Calculated properties

ReSSe in P$\bar{6}$m2 / optB88-vdW / calculated band gap 0.00 eV; vs experimental value: ReSSe (alloy, P-1): optical gap 1.39 eV (exciton peak in optical absorption)
rhombohedral BiFeO3 in R3c, at 2.5 GPa / DFT-PBEsol / mean atomic volume 11.8 A^3/atom; vs experimental value: BiFeO3 (R3c) at ambient pressure: volume 12.46 Å³/atom (298 K, diffraction)
hafnium silicide (HfSi) in Cmmm / DFT-PBEsol / lowest zone-center optical phonon frequency (negative if imaginary) 97.02 1/cm
iridium cobalt nickel silicide (IrCoNi$_2$Si$_8$) in Cm / DFT-PBE / mean atomic volume 13.8 A^3/atom
Ga$_4$N$_3$Cl$_3$, 2D form / HSE06@PBE (remark: doubtful) / electron affinity (EA) 3.79 eV
4H-SiC in P63mc, started as P63mc / PBE+D3 / calculated direct band gap 3.347 eV; vs experimental value: SiC (3C, F-43m): smallest direct gap 5.8 eV (X5v-X1c critical point transition, assigned with band calculation, reflectivity)
PbGa$_9$ intermetallic in C2 / DFT-PBEsol / enthalpy of formation 0.03 eV atom⁻¹
tantalum tungsten nitride (Ta$_3$W$_3$N$_4$) in P4mm / DFT (LDA) (remark: doubtful: it includes the strain energy of another functional's geometry) / enthalpy of formation -0.96 eV atom⁻¹
ordered Ge$_{0.625}$Si$_{0.375}$ in P3m1, under uniaxial strain of -2.4% in the [11$\bar{2}$0] direction / PBEsol0 / calculated band gap 1.14 eV
titanium tantalum niobium carbide (TiTa$_4$NbC$_6$) in Cm, under uniaxial strain of -4.5% in the [010] direction / DFT-PBE / cell length a 10.61 Å / lattice parameter b 3.010 Å / c 8.947 Å / ρ$_{calc}$ 12.01 g/cm3 / average nearest-neighbor distance ⟨d$_{NN}$⟩ 2.189 Å / shortest C–neighbor distance in the first coordination shell 2.176 Å
niobium phosphide (Nb$_3$P) in I$\bar{4}$2m / DFT-PBE (remark: doubtful: it includes the strain energy of another functional's geometry) / enthalpy of formation -0.60 eV atom⁻¹
Rb3CoF5 in P4/mbm / DFT-r2SCAN / net magnetization 0.33 μB per atom